compound & symmetry & system & experimental value & functional & remark & result \\
\hline
Zr2Ti2NbN5 & C2/m & -1% biaxial strain in the (001) plane & - & PET-MAD-S 1.6 (machine-learned potential) & - & cell volume per atom 10.7 A^3/atom \\
SbPO5 & C2/c & - & - & HSE06@PBE & - & calculated E$_g$ 4.94 eV \\
VTiHfN$_3$ & P3m1 & - & - & DFT (PBE) & - & density of states within about 0.4 eV of the Fermi energy 0.523 states/eV per atom \\
YScV2Si4S4 & I4mm & +2.4% biaxial strain in the (001) plane & - & DFT-LDA & - & density of states within about 0.4 eV of the Fermi energy 0.490 states/eV per atom \\
NbTaC$_2$ & R$\bar{3}$m & ε$_{biax}$ = +3.6% in the (0001) plane & - & MACE-MPA-0 (machine-learned potential) & - & elastic strain energy 50.83 meV/atom; average in-plane stress (tensile positive) 18.92 GPa \\
MoW$_2$TaSe$_8$ & P3m1 & ε$_{biax}$ = -3.6% in the (0001) plane & - & DFT (PBEsol) & - & density of states within about 0.4 eV of the Fermi energy 0.250 states/eV per atom \\
SnAgCu$_2$ & Fm$\bar{3}$m & - & - & SevenNet-l3i5 (machine-learned potential) & - & wavenumber of the lowest-lying optical phonon at the Brillouin zone centre (negative if imaginary) 85.93 cm-1 \\
TiMg$_2$GeO$_6$ & R3 & uniaxial strain ε = +0.8% along [0001] & - & DFT (PBEsol) & - & average electron effective mass 1.35 mₑ \\
Co$_2$CuS$_4$ & Fd$\bar{3}$m & - & - & DFT (PBEsol) & without LO-TO splitting & highest Γ-point phonon frequency 414 cm-1 \\
Zn$_2$SSe & P3m1 & - & - & Stillinger-Weber (force field) & without LO-TO splitting & highest Γ-point phonon frequency 446 cm-1 \\
ordered In$_{0.6}$Ga$_{0.2}$Al$_{0.2}$P & No. 160 & - & - & DFT-LDA & - & cell volume per atom 23.0 A^3/atom \\
AlGaCu$_2$O$_4$ & P2/m & in the Cu$_2$InAlO$_4$ lattice & - & DFT (PBE) & doubtful & static dielectric constant κ 12.4 \\
BaTe$_3$ & P$\bar{4}$2$_1$m & - & - & DFT (PBEsol) & doubtful & average high-frequency dielectric constant 18.98; long-wavelength index of refraction (isotropic average) 4.357 \\
AlB$_4$N$_4$P & R3m & ε$_{biax}$ = -0.75% in the (0001) plane & - & GFN1-xTB (tight binding) & - & density of states within about 0.2 eV of the Fermi energy 0.069 states/eV per atom; elastic strain energy 1.448 meV/atom; average in-plane stress (tensile positive) -2.872 GPa \\
Ba2HfPbO6 & P4/mmm & - & - & DFT (PBE) & - & ρ 8.075 g/cm³; mean nearest-neighbour distance 2.288 Å; a 4.271 Å; lattice constant c 8.525 Å; avg. NN distance at the Hf site (6 neighbors) 2.113 Å \\
cubic antiperovskite Na$_3$OI & - & - & a = 4.689 Å (295 K, powder X-ray diffraction) & DFT (PBE) & - & ρ 3.309 g/cm³; mean nearest-neighbour distance 2.565 Å; a 4.738 Å; avg. NN distance at the I site (12 neighbors) 3.350 Å \\
L12 Pd$_3$Au & - & - & - & DFT (PBE) & - & cell volume per atom 16.0 A^3/atom \\
KHF2 & I4/mcm & -0.75% uniaxial strain along [100] & - & DFT-LDA & doubtful & m$_h$* (harmonic average over directions) 4.461 mₑ \\
Zn2HfSnO6 & R3 & - & - & SevenNet-0 (machine-learned potential) & - & C$_{44}$ 66.97 GPa; Hill-averaged Poisson ratio 0.325; longitudinal sound speed in the polycrystalline material 5.986 km s⁻¹; transverse sound velocity v$_t$ of the polycrystalline aggregate 3.051 km s⁻¹; Debye characteristic temperature from elastic data 447.1 K \\
InTe & Fm-3m & at 1 GPa & - & r2SCAN+D3(BJ) & - & density of states within about 0.2 eV of the Fermi energy 0.447 states/eV per atom; average v$_F$ 10.13 10⁵ m/s \\
Bi$_2$HfSrSb$_2$ & Aem2 & ε$_{biax}$ = +3% in the (100) plane & - & PET-MAD-S 1.6 (machine-learned potential) & - & cell volume per atom 31.2 A^3/atom \\
Ge$_2$Bi$_2$Se$_2$Te$_3$ & Cm & - & - & TASK & - & calculated E$_g$ 0.51 eV \\
BiLi$_3$ & P6$_3$/mmc & - & - & DFT (PBEsol) & - & C$_{33}$ 67.71 GPa; C$_{44}$ 14.09 GPa; Hill-averaged Poisson ratio 0.162; longitudinal sound speed in the polycrystalline material 3.415 km s⁻¹; transverse sound velocity v$_t$ of the polycrystalline aggregate 2.169 km s⁻¹; Debye characteristic temperature from elastic data 257.6 K \\
SnInAg & P3m1 & - & - & DFT (PBE) & - & ρ 7.856 g/cm³; mean nearest-neighbour distance 2.978 Å; a 3.409 Å; lattice constant c 7.172 Å; avg. NN distance at the Ag site (6 neighbors) 2.983 Å \\